Calculated properties

crystal; space group; system; functional; remark; result; experiment
Cu3NiCo4; R-3m, no. 166; under biaxial strain of +0.5% in the (10-10) plane; PET-OMat-S (machine-learned potential); -; "E(ε) − E(0) 0.514 meV per atom; avg. in-plane stress (+ = tension) 1.463 GPa"; -
GaScRbF7; Immm, no. 71; -; SevenNet-l3i5+D3(BJ) (machine-learned potential); -; bulk modulus B 82 GPa; -
Ga2Ni4ZrHf3Sb2; C2, no. 5; -2.4% strain applied along the [001] axis; r2SCAN meta-GGA; -; average volume per atom 17 Å³ per atom; -
ordered ZnS0.25Se0.75; Pmm2, no. 25; -; HSE06 hybrid DFT; -; average volume per atom 22 Å³ per atom; -
W2V6Ti3Ta; R-3m, no. 166; R-3m ordered phase, 50% dissimilar pairs; SevenNet-l3i5 (machine-learned potential); -; formation energy per atom 0.0 eV/atom; -
C16H11ClO; P1, no. 1; +1.5% strain applied along the [010] axis; r²SCAN+rVV10; doubtful; effective mass of electrons 5.51 m0; -
SnMn3; P63/mmc, no. 194; -; HISS; -; computed VBM–CBM gap 0.0 eV; -
BiAlS; Cmc21, no. 36; -; SCAN; -; average volume per atom 27 Å³ per atom; -
C4H2N10O7; Pc; at 3 GPa; r²SCAN+D3(BJ); -; average volume per atom 9 Å³ per atom; C4H2N10O7 (Pc) at ambient pressure: volume = 10.80 Å³/atom (173 K, diffraction)
TiPtNi2Si4; Pm; -; r2SCAN meta-GGA; -; average volume per atom 14 Å³ per atom; -
AgC6F5; Cmcm, no. 63; -; GW (G0W0 from r²SCAN); -; computed VBM–CBM gap 5.0 eV; -
AlAg2Ti; P4/mmm, no. 123; -; DFT (PBEsol); without LO-TO splitting; highest Γ-point phonon frequency 248 1/cm; -